Calculations on the (001) surface plane of terbium nitride in Fm-3m, No. 225 (slab thickness = 4.9 Å) with WC yield a magnetization M of 3.02 μ_B/atom.
Calculations on Sb substituting for Se in MoReS3Se in P3m1 (under -3% of biaxial strain in the (0001) plane, 1 in 4) with LDA (remark: doubtful: it includes the strain energy of another functional's geometry) yield a substitution energy E_sub of 0.38 eV.
With BLYP, we obtain for the (110) surface plane of diamond-cubic germanium in Fd-3m, No. 227 (H-passivated thin film, t = 4.0 Å) a conduction band minimum below the vacuum level of 2.93 eV.
Calculations on a sheet of HfZrS4 in C2/m (1 layer) with PBE+D3(BJ) yield a calculated VBM–CBM gap of 1.10 eV.
With RPBE, we obtain for the (010) surface plane of Ni2GeSi in P2_1/m, No. 11 (slab thickness = 5.1 Å) a N(E) within ~0.2 eV of EF of 0.547 states/eV per atom.
Calculations on a neutral silicon vacancy (V_Si) (next to 6 Hf and 2 Si) in C49 hafnium disilicide in Cmcm, No. 63 (Hf-rich environment, 30 atoms per supercell) with optB88-vdW (remark: doubtful: it includes the strain energy of another functional's geometry) yield an E_form of -0.19 eV.
With GGA-PBEsol, we obtain for the (11-20) surface plane of O3-NaScO2 in R-3m, No. 166 (slab thickness = 6.3 Å) a surface energy γ of 1.47 J/m².
Calculations on GeCu2O4 in I-42m, No. 121 with MACE-MPA-0 (machine-learned potential) yield a wavenumber of the lowest-lying optical phonon at the Brillouin zone centre (negative if imaginary) of 100.6 cm⁻¹.
Calculations on NaLi3Ge8N12 in Cm, No. 8 with GGA-PBEsol yield a volumetric mass density of 4.803 g/cm^3, a mean nearest-neighbor separation of 1.875 Å, an a of 11.58 Å, a lattice constant b of 9.661 Å, a c-axis length of 5.598 Å and a cell angle beta (conventional cell) of 118.9 °.
With optB88-vdW, we obtain for niobium indium carbide MAX phase a N(E) within ~0.4 eV of EF of 0.457 states/eV per atom.
With PBE+D3(BJ)-ATM, we obtain for Ti4HfRuC2N4 in C2, No. 5 an excess enthalpy over a mechanical mixture of Imm2 Ti2HfCN2 and Imm2 Ti2RuCN2 of 44.69 meV/atom.
Calculations on arsenic substituting for carbon (As_C) in Na2PdC2 in P-3m1, No. 164 (substituted fraction x = 1/12) with r²SCAN yield an a of 4.487 Å, a c-axis length of 5.391 Å, an avg. dopant–NN distance of 1.699 Å and a lattice volume change on a per-atom basis of 5.168 %.
Calculations on sulfur substituting for selenium (S_Se) (site 2 of 4) in Hf3ZrSe8 in P2/m, No. 10 (substituted fraction x = 1/16) with r²SCAN+D3(BJ) yield an a of 6.181 Å, a lattice constant b of 3.751 Å, a c-axis length of 12.97 Å, a ⟨dNN⟩ (dopant site, 3-fold coordination) of 2.537 Å and a lattice volume change on a per-atom basis of -0.632 %.
With PET-OMAD-S (machine-learned potential), we obtain for Mg8Te3SSe4 in R-3m, No. 166 a polycrystalline shear modulus in the Voigt-Reuss-Hill approximation of 37.00 GPa, a VRH Young's modulus of 91.72 GPa, an elastic constant C11 of 106.5 GPa, an elastic constant C12 of 33.47 GPa, an elastic constant C13 of 35.83 GPa and an elastic constant C33 of 104.9 GPa.
With HSE06@PBE, we obtain for Mg3ZnO4 in Cmmm, No. 65 a calculated widest band gap in the vicinity of the Fermi level of 5.327 eV and a calculated HOMO-LUMO gap of 5.327 eV.
With GGA-PBEsol, we obtain for FeNbO4 in Cmmm a maximum site-projected spin moment of 4.080 Bohr magnetons.
Calculations on SnSeS in P1 with PBE+D3(BJ) yield a harmonic average of the effective mass of holes over crystal directions of 0.648 m_0.
With GGA-PBE, we obtain for the (100) surface plane of NbMnGe4 in C2/m, No. 12 (slab thickness = 16.8 Å) a surface energy γ of 0.84 J/m².
Calculations on arsenic substituting for sulfur (As_S) (site 1 of 3) in SnGeS3Se in P1, No. 1 (substituted fraction x = 1/18) with r²SCAN yield a substitution energy E_sub of 1.44 eV.
With r²SCAN, we obtain for the (11-20) surface of CdZnTe2 in P3m1 (8.8 Å film) a calculated VBM–CBM gap of 2.24 eV.
Calculations on the (001) surface plane of B27 titanium monosilicide (slab thickness = 7.5 Å) with GGA-PBEsol (remark: doubtful: it includes the strain energy of another functional's geometry) yield a surface energy γ of 2.69 J/m².
With HSE, we obtain for manganese substituting for aluminum (Mn_Al) (site 1 of 2) in InGa3Al2N6 in Cm, No. 8 (16.7% Mn doping) (remark: doubtful) a calculated widest band gap in the vicinity of the Fermi level of 1.592 eV.
With PBE+D3(BJ), we obtain for Ga5P4As in Cm, No. 8 (remark: doubtful: it includes the strain energy of another functional's geometry) a formation enthalpy of -0.41 eV/atom.
With r²SCAN, we obtain for the (110) surface plane of Mg2SSe in P4/mmm, No. 123 (slab thickness = 5.3 Å) a surface energy γ of 0.37 J/m².
With GGA-PBE, we obtain for Se substituting for Br in CsK3Br4 in Im-3m (12.5% Se) an a of 8.286 Å, a ⟨dNN⟩ (dopant site, 8-fold coordination) of 3.596 Å and a lattice volume change on a per-atom basis of -0.192 %.
Calculations on the (10-10) surface plane of wurtzite boron phosphide in P6_3mc, No. 186 (slab thickness = 13.9 Å) with r²SCAN yield a conduction band minimum below the vacuum level of 4.42 eV.
As measured, bulk MgTa2O6 (P42/mnm) has a band gap of 4.28 eV (absorption edge in optical transmission). Calculations on the (010) surface plane of magnesium tantalate in Pmn2_1, No. 31 (slab thickness = 11.0 Å) with HSE06@PBE yield a calculated VBM–CBM gap of 5.45 eV.
Calculations on a sheet of GeTiO3 in R-3 (2 layers) with rVV10 yield a calculated smallest direct gap of 1.956 eV.
With HSE06@PBE, we obtain for a neutral arsenic-on-phosphorus antisite defect (As_P) in GaAl2P2As in Imm2, No. 44 (30-atom host supercell) a calculated widest band gap in the vicinity of the Fermi level of 2.080 eV and a calculated HOMO-LUMO gap of 2.080 eV.
Calculations on MgBC in P-6m2, No. 187 with GGA-PBEsol yield a formation enthalpy of -0.02 eV/atom.
With MACE-MPA-0 (machine-learned potential), we obtain for AlGaN2 in P4/mmm a cell volume per atom of 9.1 Å^3/atom.
Calculations on a neutral Ag vacancy in AgCuAl2O4 in P-6m2 (32-atom cell) with GGA-PBE yield a mean outward relaxation of the nearest neighbours around the defect of 0.047 Å and a largest displacement magnitude among host-lattice atoms of 0.050 Å.